Task: estimate the r2SCAN+rVV10 result for orthorhombic Ba2AuInTe5 in Cmc2_1.
Answer: formation energy -0.99 eV/atom

Q: What does r²SCAN give for trigonal MgGeP in P-3m1?
A: The formation energy is -0.37 eV/atom.

Task: estimate the r2SCAN+U result for orthorhombic BiFeO4 in Cmmm.
Answer: formation energy -1.27 eV/atom

Task: estimate the r2SCAN+rVV10 result for cubic Cs2SiBr6 in Fm-3m.
Answer: formation energy -1.40 eV/atom

Q: What does r²SCAN give for tetragonal Ce3Pu2O9 in I-4m2?
A: The formation energy is -3.62 eV/atom.

Task: estimate the r²SCAN result for monoclinic TlCrP2S7 in C2.
Answer: formation energy -0.54 eV/atom

In the lab, EuFeO3 (Pnma) shows a formation enthalpy of -1286 kJ/mol (298.15 K, solid-state electrochemical cells and DSC).
Q: What does r2SCAN+U give for orthorhombic EuFeO3?
A: The formation energy is -2.51 eV/atom.

Q: What does r²SCAN give for cubic Gd4RhIn in F-43m?
A: The formation energy is -0.55 eV/atom.

Task: estimate the r²SCAN result for monoclinic PdAu2Sn4 in C2/m.
Answer: formation energy -0.23 eV/atom

Q: What does r²SCAN give for tetragonal Ca2CuGa3Ge4 in P-4m2?
A: The formation energy is -0.28 eV/atom.

Task: estimate the r2SCAN+rVV10 result for tetragonal LiAg2SbSe4 in I-4.
Answer: formation energy -0.37 eV/atom

Q: What does r2SCAN+rVV10 give for rhombohedral ZrNb6Cl18 in R-3?
A: The formation energy is -1.73 eV/atom.